Computed values

Q: What does SevenNet-l3i5 (machine-learned potential) give for Sr3Hf2ZrO9 (P4/mmm) (-3% biaxial strain in the (001) plane)?
A: The cell volume per atom is 14 Å3/atom.

Q: What does PBE give for VTaNbC3 (P3m1)?
A: The cell volume per atom is 11 Å3/atom.

Q: What does PBEsol give for Ni4MgGe (P-6m2)?
A: The cell volume per atom is 12 Å3/atom.

Task: estimate the PBEsol result for W₃Ta₂ (No. 69) (-1% strain applied along the [100] axis).
Answer: cell volume per atom 16 Å3/atom

Q: What does PBE+D3(BJ) give for ZrHfS₄ (No. 10) (-1% (100) biaxial strain)?
A: The cell volume per atom is 21 Å3/atom.

Q: What does PBE give for filled skutterudite SnCo₄Sb₁₂?
A: The cell volume per atom is 23 Å3/atom.

Task: estimate the WC result for CsCl-type ZnY.
Answer: cell volume per atom 22 Å3/atom
In experiments on it, the volume is 22.56 Å³/atom (diffraction).

Task: estimate the PBE result for Li2HfWO6 (R3) (-4.5% uniaxial strain along [0001]).
Answer: cell volume per atom 11 Å3/atom

Q: What does PBEsol give for Ge2Sb2Se2Te3 (Cm) (+0.5% uniaxial strain along [100])?
A: The cell volume per atom is 29 Å3/atom.

Task: estimate the PBEsol result for Ti₂P₄Te (No. 187).
Answer: cell volume per atom 24 Å3/atom

Q: What does PET-OMAD-S (machine-learned potential) give for Ni₃PdGeSi₃ (No. 6) (-1% (100) biaxial strain)?
A: The cell volume per atom is 13 Å3/atom.

Task: estimate the LDA result for Ge₇Si (No. 12) (+0.5% (001) biaxial strain).
Answer: cell volume per atom 22 Å3/atom